First-principles data

DFT (PBE) gives In3ScO6 in #146 a formation energy from the elements of -2.0 eV atom⁻¹.
RPBE gives NaLaHf2S6 in #38 (remark: doubtful: it includes the strain energy of another functional's geometry) a formation energy from the elements of -1.5 eV atom⁻¹.
DFT (PBE) gives Co2VSi6 in #164 a formation energy from the elements of -0.3 eV atom⁻¹.
SevenNet-0 (machine-learned potential) predicts that KVSe2 in #160 has a formation energy from the elements of -0.9 eV atom⁻¹.
DFT (PBE) gives CaSrTi2O6 in #123 a formation energy from the elements of -3.1 eV atom⁻¹.
r2SCAN meta-GGA predicts that MoAsI in #187 (remark: doubtful: it includes the strain energy of another functional's geometry) has a formation energy from the elements of 0.2 eV atom⁻¹.
WC predicts that W3Mn3Pt2 in P-6m2 (remark: doubtful: it includes the strain energy of another functional's geometry) has a formation energy from the elements of 0.0 eV atom⁻¹.
Experimentally, SiO2 (P41212) has a formation enthalpy of -909.5 kJ/mol (α-cristobalite, 298 K). DFT (PBEsol) predicts that alpha-cristobalite silica (remark: doubtful: it includes the strain energy of another functional's geometry) has a formation energy from the elements of -2.9 eV atom⁻¹.
PBEsol+SOC gives WMoPt2 in #25 (remark: doubtful: it includes the strain energy of another functional's geometry) a formation energy from the elements of -0.3 eV atom⁻¹.
DFT-LDA predicts that NbTi3Si4 in #47 (remark: doubtful: it includes the strain energy of another functional's geometry) has a formation energy from the elements of -0.6 eV atom⁻¹.
MACE-MPA-0+D3(BJ) (machine-learned potential) predicts that SnPtS4 in #156 has a formation energy from the elements of -0.5 eV atom⁻¹.
DFT (PBE) gives MgY4ScFe2 in R-3m a formation energy from the elements of 0.2 eV atom⁻¹.
revPBE gives InGaSb2 in P3m1 (remark: doubtful: it includes the strain energy of another functional's geometry) a formation energy from the elements of -0.1 eV atom⁻¹.
r2SCAN+D3(BJ)-ATM gives Sr2CdWO6 in #59 (remark: doubtful: it includes the strain energy of another functional's geometry) a formation energy from the elements of -2.6 eV atom⁻¹.
PET-OMat-S (machine-learned potential) gives RuCo2Si6 in #139 a formation energy from the elements of -0.4 eV atom⁻¹.
As measured, ZnSnAs2 (I-42d) has a formation enthalpy of -58.6 kJ/mol. PBE+D3(BJ) gives ZnSnAs2 in P3m1 a formation energy from the elements of -0.1 eV atom⁻¹.
MACE-MPA-0 (machine-learned potential) gives MgZnS2 in R3m a formation energy from the elements of -1.1 eV atom⁻¹.
PBE+D3(BJ) gives W4S5Se3 in #6 (Pm order with 45% unlike pairs) a formation energy from the elements of -0.8 eV atom⁻¹.
DFT-LDA gives spinel zinc indate in #227 a formation energy from the elements of -1.8 eV atom⁻¹.
When Ag2WO4 (phase not stated) is measured, the formation enthalpy is -965.71 kJ/mol. r2SCAN meta-GGA gives silver tungstate in #227 (remark: doubtful: it includes the strain energy of another functional's geometry) a formation energy from the elements of -1.4 eV atom⁻¹.
PBE+D3(BJ) predicts that AuTeI in #14 has a formation energy from the elements of -0.2 eV atom⁻¹.
DFT-LDA predicts that TiRhAl2 in #26 (remark: doubtful: it includes the strain energy of another functional's geometry) has a formation energy from the elements of -0.6 eV atom⁻¹.
DFT (PBEsol) predicts that LaWP3 in #167 has a formation energy from the elements of -0.5 eV atom⁻¹.
PBE+D3 predicts that Ga3P2Sb in #156 has a formation energy from the elements of -0.3 eV atom⁻¹.
DFT (PBE) gives MgHgS2 in P4/mmm a formation energy from the elements of -0.7 eV atom⁻¹.
DFT (PBE) predicts that AlScO3 in #156 (remark: doubtful: it includes the strain energy of another functional's geometry) has a formation energy from the elements of -3.1 eV atom⁻¹.
In the lab, PtSb (P63/mmc) shows a formation enthalpy of -105 kJ/mol (298.15 K, direct synthesis calorimetry). DFT (PBE) predicts that NiAs-type PtSb has a formation energy from the elements of -0.4 eV atom⁻¹.
LAK predicts that Ge3Se2Te in #71 (remark: doubtful: it includes the strain energy of another functional's geometry) has a formation energy from the elements of 0.1 eV atom⁻¹.
r2SCAN meta-GGA gives TiWNb5Ru7 in #38 a formation energy from the elements of -0.3 eV atom⁻¹.
r2SCAN meta-GGA gives Cr2FeCoO6 in #146 (remark: doubtful: it includes the strain energy of another functional's geometry) a formation energy from the elements of -1.9 eV atom⁻¹.
DFT (PBE) predicts that AuSbS2 in #166 has a formation energy from the elements of 0.0 eV atom⁻¹.
In the lab, K2Si2O5 (γ) shows a formation enthalpy of -593.5 kcal/mol (298 K). DFT (PBE) gives potassium disilicate in #88 (remark: doubtful: it includes the strain energy of another functional's geometry) a formation energy from the elements of -2.5 eV atom⁻¹.